Q: What does PBEsol give for MnTe (P63/mmc) (+1% uniaxial strain along [11-20]) (remark: not the ground state; doubtful)?
A: The average volume per atom is 20.9 Å3/atom.
In the lab, unstrained MnTe (Fm-3m) shows a volume of 26.73 Å³/atom (diffraction).

Q: What does PBE+D3(BJ) give for HfPd$_2$Te$_4$Se$_2$ (P3m1)?
A: The average volume per atom is 23.9 Å3/atom.

Task: estimate the PBEsol result for ordered ZnS$_{0.5}$Se$_{0.5}$ (P3m1).
Answer: average volume per atom 20.8 Å3/atom

Task: estimate the PBE+D3(BJ) result for BiSb$_3$Se$_2$Te$_4$ (Cm) (uniaxial strain ∥ [010]: +0.75%).
Answer: average volume per atom 30.2 Å3/atom

Q: What does MS2 give for rock-salt HfC (Fm-3m)?
A: The average volume per atom is 12.3 Å3/atom.

Q: What does Tersoff (force field) give for SiO$_2$ (Ima2) (+1% equibiaxial strain in (001))?
A: The average volume per atom is 19.0 Å3/atom.
When unstrained SiO2 (P3221) is measured, the volume is 12.56 Å³/atom (298 K, diffraction).

Task: estimate the SevenNet-l3i5 (machine-learned potential) result for ZrTiN2 (R-3m) (-0.8% biaxial strain in the (0001) plane).
Answer: average volume per atom 10.9 Å3/atom

Task: estimate the PET-OMAD-S (machine-learned potential) result for TaCr5N6 (P-6m2) (at 12 GPa).
Answer: average volume per atom 8.1 Å3/atom

Q: What does PET-OMAD-S (machine-learned potential) give for ZnNiPCl (I-4m2)?
A: The average volume per atom is 16.1 Å3/atom.

Task: estimate the GFN1-xTB (tight binding) result for ordered Sn$_{0.125}$Si$_{0.875}$ (Pmm2) (at a pressure of 2 GPa).
Answer: average volume per atom 22.4 Å3/atom

Task: estimate the CHGNet 0.3.0 (machine-learned potential) result for SrRuO3 (Imma) (-3% biaxial strain in the (001) plane).
Answer: average volume per atom 12.2 Å3/atom
When unstrained SrRuO3 (Pnma) is measured, the volume is 12.08 Å³/atom (diffraction).

Q: What does r2SCAN give for Ta$_5$Ge$_3$ (P6$_3$/mcm)?
A: The average volume per atom is 16.6 Å3/atom.

Q: What does LDA give for TlGaSeTe (P4mm)?
A: The average volume per atom is 25.2 Å3/atom.

Q: What does PET-OMAD-S+D3(BJ) (machine-learned potential) give for ordered Ga$_{0.75}$Al$_{0.25}$P$_{0.5}$As$_{0.5}$ (Pm) (+0.8% equibiaxial strain in (001))?
A: The average volume per atom is 21.0 Å3/atom.

Q: What does EAM (force field) give for hcp Au (P6$_3$/mmc)?
A: The average volume per atom is 17.0 Å3/atom.
When it is measured, the volume is 17.77 Å³/atom (diffraction).

Q: What does SCAN give for PbS2 (I4/mcm) (+1% biaxial strain in the (100) plane)?
A: The average volume per atom is 23.7 Å3/atom.

Q: What does LDA give for Zr$_2$Ni (I4/mcm) (-2.4% equibiaxial strain in (001))?
A: The average volume per atom is 16.9 Å3/atom.
Experiment gives unstrained Zr2Ni (I4/mcm) a volume of 18.47 Å³/atom (diffraction).

Task: estimate the r2SCAN+D3(BJ) result for alpha-BeCl$_2$.
Answer: average volume per atom 21.6 Å3/atom
In the lab, it shows a volume of 22.58 Å³/atom (diffraction).

Q: What does PBEsol give for ordered Hf$_{0.5}$Zr$_{0.25}$Ti$_{0.25}$O$_2$ (Cmmm) (+1.2% equibiaxial strain in (010))?
A: The average volume per atom is 12.1 Å3/atom.

Task: estimate the PET-MAD-S 1.6 (machine-learned potential) result for W$_2$CuAl$_5$ (P4/mmm).
Answer: average volume per atom 14.5 Å3/atom

Task: estimate the PBE+D3(BJ) result for Zn$_2$AsI (R3m).
Answer: average volume per atom 26.9 Å3/atom

Task: estimate the MACE-MPA-0 (machine-learned potential) result for Zn$_3$PBi (Pmm2).
Answer: average volume per atom 22.7 Å3/atom

Q: What does PBEsol give for PaBr$_4$ (I4$_1$/amd)?
A: The average volume per atom is 30.4 Å3/atom.
Experimentally, it has a volume of 30.98 Å³/atom (diffraction).

Q: What does PBE give for α-Sn?
A: The average volume per atom is 36.9 Å3/atom.
Measurements on Sn (Fd-3m) find a volume of 34.19 Å³/atom (diffraction).